1. Ba₃LaRuO₆ in R-3c: HSE computed minimum vertical gap between the valence and conduction bands 2.11 eV
2. Na₂ZnSn₄Ge in Cc: HSE computed minimum vertical gap between the valence and conduction bands 0.98 eV
3. MnGeO4 in Pmn21: HSE computed minimum vertical gap between the valence and conduction bands 2.74 eV, computed band gap with SOC 2.71 eV
4. Ge(TeO₃)₂ in P2₁/c: HSE computed minimum vertical gap between the valence and conduction bands 5.39 eV
5. CuZnAuSiTe₄ in I-4: HSE computed minimum vertical gap between the valence and conduction bands 0.72 eV
6. NaAg₃Sc₄S₈ in R-3m: HSE computed minimum vertical gap between the valence and conduction bands 2.72 eV
7. Cu2O in Fd-3m: HSE computed minimum vertical gap between the valence and conduction bands 2.65 eV [measured: Cu2O (Pn-3m): band gap 2.0 eV (bulk)]
8. brucite magnesium hydroxide: HSE computed minimum vertical gap between the valence and conduction bands 6.45 eV
9. KZnN in P63/mmc: HSE computed minimum vertical gap between the valence and conduction bands 0.78 eV
10. HgSn₂Se₃ in C2/c: HSE computed minimum vertical gap between the valence and conduction bands 0.87 eV
11. InSb₃O₆ in P2₁: HSE computed minimum vertical gap between the valence and conduction bands 2.76 eV
12. Be3Al2Si6O18 in P6/mcc: HSE computed minimum vertical gap between the valence and conduction bands 7.33 eV [measured: band gap 8.9 eV (single crystal, 300 K, estimate from VUV reflection and luminescence excitation spectra)]
13. SnGeSeS in R3m: HSE computed minimum vertical gap between the valence and conduction bands 0.98 eV
14. SiO₂ (silica) in I-42d: HSE computed minimum vertical gap between the valence and conduction bands 7.47 eV [measured: SiO2 (P42/mnm): optical gap 8.75 eV (single crystal, 290 K, optical absorption threshold)]
15. Hg3CrO6 in P3121: HSE computed minimum vertical gap between the valence and conduction bands 2.32 eV, computed band gap with SOC 2.25 eV
16. Sr₂GeAs₄ in I-42d: HSE computed minimum vertical gap between the valence and conduction bands 0.72 eV
17. orthorhombic bismuth sulfide: HSE computed minimum vertical gap between the valence and conduction bands 2.00 eV [measured: Bi2S3 (Pnma): smallest direct gap 1.7 eV (electrodeposited film)]
18. chalcopyrite TlAgS₂: r2SCANh computed minimum vertical gap between the valence and conduction bands 0.38 eV, theoretical density 6.11 g/cm^3, ΔE vs. competing phases -5 meV per atom
19. GdTa₃O₆ in P6₃22: HSE computed minimum vertical gap between the valence and conduction bands 2.36 eV, computed band gap with SOC 1.96 eV
20. CrTi₃(PO₄)₆ in R3: HSE computed minimum vertical gap between the valence and conduction bands 1.60 eV, theoretical density 2.86 g/cm^3, ΔE vs. competing phases 111 meV per atom
21. BiZrO4 in P-1: HSE computed minimum vertical gap between the valence and conduction bands 2.26 eV, computed band gap with SOC 2.26 eV
22. NaAg₃Ti₂Se₆ in P1: HSE computed minimum vertical gap between the valence and conduction bands 1.24 eV
23. MgGe₃O₆ in P312: HSE computed minimum vertical gap between the valence and conduction bands 4.12 eV
24. Cu₂S (copper(I) sulfide) in P6₁22: HSE computed minimum vertical gap between the valence and conduction bands 1.59 eV, theoretical density 4.99 g/cm^3, ΔE vs. competing phases 44 meV per atom [measured: Cu2S (α, orthorhombic): density 5.8 g/cm³; Cu2S (γ): smallest direct gap 1.7 eV (film, 300 K, transmission and reflection)]
25. Hf₄Ni₄Ga₂SbAs in I-4: r²SCAN computed minimum vertical gap between the valence and conduction bands 0.62 eV
26. realgar (tetraarsenic tetrasulfide) in P2₁/c: HSE computed minimum vertical gap between the valence and conduction bands 2.48 eV
27. NF3·3HF in R-3: HSE computed minimum vertical gap between the valence and conduction bands 9.50 eV
28. PdPtS2 in P42/m: HSE computed minimum vertical gap between the valence and conduction bands 0.86 eV
29. InGeSiP in Cc: r2SCAN+rVV10 computed minimum vertical gap between the valence and conduction bands 1.00 eV
30. Sr₂AgInAsPH₂ in R3m: HSE computed minimum vertical gap between the valence and conduction bands 0.45 eV
31. SrBi₂O₄ in C2/m: r²SCAN computed minimum vertical gap between the valence and conduction bands 3.28 eV
32. Li₂Ge₂S₅ in Pmm2: HSE computed minimum vertical gap between the valence and conduction bands 2.19 eV, computed band gap with SOC 2.19 eV